Computed values

Experimentally, CuB2O4 (I-42d) has a volume of 8.90 Å³/atom (diffraction). Within r2SCAN+U, CuB2O4 (copper metaborate) (space group P-1) is found to have an atomic volume of 8.0 Å³ per atom.

Within r²SCAN, Nb2Fe (space group P-3m1) is found to have an atomic volume of 15.8 Å³ per atom.

Within r²SCAN, Cs2KAs (space group F-43m) is found to have an atomic volume of 39.7 Å³ per atom.

Within r²SCAN, Sc2S3 (space group R-3c) is found to have an atomic volume of 21.2 Å³ per atom.

Experiment gives Na2UO4 (Pccn) a volume of 14.49 Å³/atom (diffraction). α-sodium monouranate was studied in r2SCANh, where its atomic volume equals 13.7 Å³ per atom.

In3SnO6 (space group R-3) was studied in r²SCAN, where its atomic volume equals 13.5 Å³ per atom.

CrSi3 (space group P-1) was studied in r²SCAN, where its atomic volume equals 13.9 Å³ per atom.

Within r2SCAN+U, Ca3Cu8O11 (space group P2/m) is found to have an atomic volume of 12.0 Å³ per atom.

Heusler Rh2MnGe was studied in r2SCAN+rVV10, where its atomic volume equals 13.6 Å³ per atom.

Within r2SCAN+rVV10, CuPdP2O7 (space group Cc) is found to have an atomic volume of 11.8 Å³ per atom.

Within r2SCAN+rVV10, Sr2Y2CP2 (space group I4/mmm) is found to have an atomic volume of 24.7 Å³ per atom.

Within r²SCAN, In2B (space group C2/m) is found to have an atomic volume of 20.7 Å³ per atom.

Within r2SCAN+rVV10, Ag4MnO3S (space group P1) is found to have an atomic volume of 14.9 Å³ per atom.

CsK4GeO3(NH)(NH2) (space group P1) was studied in r²SCAN, where its atomic volume equals 16.6 Å³ per atom.

Within r2SCAN+rVV10, Cs12GaGe4NbS18 (space group Cm) is found to have an atomic volume of 33.7 Å³ per atom.

MnFeIn2O6 (space group P-6m2) was studied in r2SCAN+U, where its atomic volume equals 11.7 Å³ per atom.

Within r2SCAN+rVV10, IrWSe5 (space group P-3) is found to have an atomic volume of 22.3 Å³ per atom.

Zr2CuSi (space group C2/m) was studied in r²SCAN, where its atomic volume equals 17.8 Å³ per atom.

Hf3B (space group P63/mcm) was studied in r²SCAN, where its atomic volume equals 18.8 Å³ per atom.

Within r²SCAN, YCrMoN4 (space group P-1) is found to have an atomic volume of 13.8 Å³ per atom.

Au4PCl (space group P-1) was studied in r2SCAN+rVV10, where its atomic volume equals 19.9 Å³ per atom.

AuIrO4 (space group P-1) was studied in r²SCAN, where its atomic volume equals 12.4 Å³ per atom.

Within r²SCAN, Ga2SiO5 (space group P63/mmc) is found to have an atomic volume of 10.3 Å³ per atom.

SrSc2IrO6 (space group P21/c) was studied in r²SCAN, where its atomic volume equals 12.6 Å³ per atom.